First-principles data

Compound  Symmetry  System  Theory  Calculated band gap [eV]  measured
rhombohedral BaHgS$_{2}$  R$\bar{3}$m, rhombohedral  -  PBE  2.22  -
rhombohedral MoSeTe  R3m, rhombohedral  sheared by +6.75% between the [1$\bar{1}$00] and [11$\bar{2}$0] axes  rVV10  0.56  -
tetragonal ordered CaZr$_{0.5}$Ti$_{0.5}$O$_{3}$  P4/mmm, tetragonal  -  PBEsol  1.64  -
Ba2LaFe3O9  P-3m1  -  LDA  0.00  -
monoclinic AlB$_{3}$N$_{4}$  Pm, monoclinic  sheared by +3.6% between the [100] and [010] axes  PBEsol  2.58  -
tetragonal AlAsO$_{4}$  I$\bar{4}$, tetragonal  uniaxial [001] strain of -2%  GW (G₀W₀@PBE)  7.68  -
orthorhombic ordered Hf$_{0.5}$Zr$_{0.5}$O$_{2}$  Pmmn, orthorhombic  -  GLLB-SC  7.39  -
monoclinic ordered ScTa$_{0.5}$Nb$_{0.5}$Ru$_{2}$Si$_{2}$  Pm, monoclinic  -  PBEsol  0.00  -
hexagonal MoSSe  P$\bar{6}$m2, hexagonal  -  GW (G₀W₀@PBEsol)  1.03  MoSSe (P3m1): optical gap = 1.78 eV (film, 1 layer, 0 K, photoluminescence of the neutral exciton)
L12 NbCo3  Pm-3m  -  rSCAN  0.00  -
alpha-SnO  P4/nmm, tetragonal  ε$_{biax}$ = -2.25% in the (001) plane  PBE+rVV10L  0.00  unstrained SnO (P4/nmm): band gap = 0.7 eV
cubic Ba$_{2}$ZrSnO$_{6}$  Fm$\bar{3}$m, cubic  -  HSE06@PBE  6.06  BaZr0.5Sn0.5O3 (alloy, Pm-3m): band gap = 4.2 eV (UV-vis diffuse reflectance at room temperature)